Calculated properties

| compound | symmetry | system | measured | theory | remark | result |
|---|---|---|---|---|---|---|
| PbSb2O6-type SrSb2O6 | P-31m | +1.5% biaxial strain in the (0001) plane | unstrained SrSb2O6 (P-31m): a = 5.272, c = 5.366 Å | PBE | - | unit-cell edge length a 5.434 angstrom; c lattice constant 5.389 angstrom; volumetric mass density 5.147 g/cm³; average nearest-neighbor distance ⟨d$_{NN}$⟩ 2.097 angstrom; shortest Sr nearest-neighbour distance 2.595 angstrom; longest Sr–neighbour distance in the first coordination sphere 2.595 angstrom |
| Sr2TiNbO6 | P4/mmm | +2.4% uniaxial strain along [001] | - | PBE | - | density of states N(E) averaged over approximately E$_{F}$ ± 0.2 eV 0.195 states/eV per atom |
| Ni$_{3}$Fe$_{5}$ | Cmmm, orthorhombic | (100) in-plane biaxial strain of +2.4% | - | LDA | doubtful | unit-cell edge length a 4.763 angstrom; length of lattice vector b 14.30 angstrom; c lattice constant 2.462 angstrom; volumetric mass density 9.019 g/cm³; average nearest-neighbor distance ⟨d$_{NN}$⟩ 2.372 angstrom; shortest Fe nearest-neighbour distance 2.363 angstrom |
| CrVO4-type PVO$_{4}$ | Cmcm, orthorhombic | - | - | PBE | not the ground state | enthalpy of formation -2.20 eV/atom |
| NiFeB$_{2}$ | Pmn2$_{1}$, orthorhombic | (001) in-plane biaxial strain of -1% | - | LDA | - | strain energy 2.570 meV/atom; average in-plane stress (tensile positive) -5.603 GPa |
| ZnHgSeTe | P3m1, trigonal | - | - | r²SCAN | - | min. optical phonon freq. at Γ (imag. as negative) 26.69 1/cm |
| MoTi | Pm-3m | - | - | PET-OMAD-S (machine-learned potential) | - | isotropic aggregate V$_{P}$ 4.856 km/s; transverse sound velocity v$_{t}$ of the polycrystalline aggregate 1.497 km/s; elastic-constant Debye temperature T$_{D}$ 204.6 K |
| ordered Sn$_{1.5}$Si$_{1.5}$N$_{4}$ | Pm, monoclinic | (010) in-plane biaxial strain of +2.4% | - | PBEsol | - | strain energy 15.49 meV/atom; average in-plane stress (tensile positive) 7.817 GPa |
| CuSr$_{2}$S$_{3}$ | P$\bar{6}$, hexagonal | - | - | PBE | - | volumetric mass density 2.957 g/cm³; average nearest-neighbor distance ⟨d$_{NN}$⟩ 2.451 angstrom; unit-cell edge length a 7.045 angstrom; c lattice constant 4.376 angstrom; average first-shell bond length around the Sr site 2.956 angstrom |
| TiNi4As2 | P42/mnm | +3% uniaxial strain along [110] | - | PBE | - | density of states N(E) averaged over approximately E$_{F}$ ± 0.4 eV 0.816 states/eV per atom; strain energy 5.204 meV/atom; uniaxial stress (+ tensile, − compressive) 3.984 GPa |
| aluminum arsenide (AlAs) | - | (001) in-plane biaxial strain of -0.5% | unstrained AlAs (F-43m): electron mass 0.71 m_e (density-of-states, X minimum) | PBE | doubtful | m$_{e}$* 0.32 m0 |
| SnMn$_{2}$S$_{4}$ | Cmmm, orthorhombic | (001) in-plane biaxial strain of -1.2% | - | PET-OMat-S (machine-learned potential) | - | atomic volume 19.8 Å^3/atom |
| SnZnPAs | I2$_{1}$2$_{1}$2$_{1}$, orthorhombic | - | - | PET-OMAD-S (machine-learned potential) | - | enthalpy of formation -0.16 eV/atom |
| Sn$_{2}$Cu$_{2}$Th | P4/nmm, tetragonal | - | - | optB88-vdW | - | density of states N(E) averaged over approximately E$_{F}$ ± 0.2 eV 0.297 states/eV per atom |
| cubic perovskite barium zirconate | - | uniaxially strained by +2.25% along [001] | - | PET-OMat-S (machine-learned potential) | - | strain energy 5.499 meV/atom; uniaxial stress (+ tensile, − compressive) 5.000 GPa |
| Ti$_{2}$N$_{2}$S | Cmc2$_{1}$, orthorhombic | - | - | PET-MAD-S 1.6 (machine-learned potential) | - | atomic volume 18.4 Å^3/atom |
| SnPbSeTe | R3m, rhombohedral | - | - | PBEsol | - | atomic volume 29.7 Å^3/atom |
| CdPdHf$_{4}$ | C2/m, monoclinic | uniaxially strained by -1% along [010] | - | PBE | - | unit-cell edge length a 12.34 angstrom; length of lattice vector b 3.210 angstrom; c lattice constant 6.500 angstrom; volumetric mass density 12.45 g/cm³; average nearest-neighbor distance ⟨d$_{NN}$⟩ 2.979 angstrom; shortest Cd nearest-neighbour distance 3.028 angstrom |
| Hg$_{2}$SrAs$_{2}$ | P$\bar{3}$m1, trigonal | - | - | r²SCAN | - | density of states N(E) averaged over approximately E$_{F}$ ± 0.2 eV 0.064 states/eV per atom |
| tantalum arsenide (TaAs) | I4$_{1}$md, tetragonal | - | - | PBE | - | atomic volume 17.6 Å^3/atom |
| SnZn$_{2}$GeO$_{6}$ | R3, rhombohedral | - | - | PBE | - | unit-cell edge length a 5.223 angstrom; c lattice constant 13.77 angstrom; volumetric mass density 6.403 g/cm³; average nearest-neighbor distance ⟨d$_{NN}$⟩ 1.968 angstrom |
| InGaSe2 | P4/mmm | - | - | SevenNet-l3i5 (machine-learned potential) | without LO-TO splitting | highest-frequency Γ mode without LO–TO splitting 144 1/cm |
| spinel zinc indate | Fd$\bar{3}$m, cubic | - | - | MACE-MPA-0 (machine-learned potential) | - | atomic volume 13.2 Å^3/atom |
| NiTi$_{4}$P | P4/mcc, tetragonal | (100) in-plane biaxial strain of +1.5% | - | LDA | - | calculated E$_{g}$ 0.00 eV |
| zinc-blende tantalum nitride | F$\bar{4}$3m, cubic | - | TaN (phase not stated): formation enthalpy -58.2 kcal/mol (298 K) | r²SCAN+rVV10 | - | enthalpy of formation -0.89 eV/atom |
| alpha-sodium disulfide | - | (0001) in-plane biaxial strain of +2% | - | PBE | - | reciprocal of the direction-averaged inverse hole effective mass 1.095 m0; strain energy 3.097 meV/atom; average in-plane stress (tensile positive) 1.260 GPa |
| BiNbLi$_{2}$O$_{6}$ | R3, rhombohedral | biaxially strained by +2% in the (0001) plane, cell otherwise fixed | - | PBEsol | - | strain energy 4.350 meV/atom; average in-plane stress (tensile positive) 3.191 GPa |
| Ge$_{4}$P$_{2}$BrI | Cm, monoclinic | - | - | PET-MAD-S 1.6 (machine-learned potential) | - | min. optical phonon freq. at Γ (imag. as negative) -108.3 1/cm |
| TaNbC2 | P-6m2 | +2.25% biaxial strain in the (10-10) plane | - | PBEsol | - | density of states at the Fermi level 0.837 states/eV per atom; mean Fermi velocity ⟨v$_{F}$⟩ 3.583 10⁵ m/s; strain energy 22.20 meV/atom; average in-plane stress (tensile positive) 13.69 GPa |
| SnZrSr$_{2}$O$_{6}$ | Pmna, orthorhombic | - | - | PBE | - | volumetric mass density 5.729 g/cm³; average nearest-neighbor distance ⟨d$_{NN}$⟩ 2.176 angstrom; unit-cell edge length a 5.835 angstrom; length of lattice vector b 8.170 angstrom; c lattice constant 5.851 angstrom; ⟨d$_{NN}$⟩ (Sn site, 6-fold coordination) 2.093 angstrom |
| MoTi$_{2}$NbN$_{4}$ | P4/mmm, tetragonal | under an applied pressure of 8 GPa | - | PBE | - | density of states N(E) averaged over approximately E$_{F}$ ± 0.2 eV 0.521 states/eV per atom |
| ordered Sn$_{0.75}$Ge$_{0.25}$S | Cm, monoclinic | - | - | rev-vdW-DF2 | - | volumetric mass density 4.723 g/cm³; average nearest-neighbor distance ⟨d$_{NN}$⟩ 2.606 angstrom; unit-cell edge length a 6.883 angstrom; length of lattice vector b 6.859 angstrom; c lattice constant 8.302 angstrom; conventional unit cell angle β 92.06 degrees |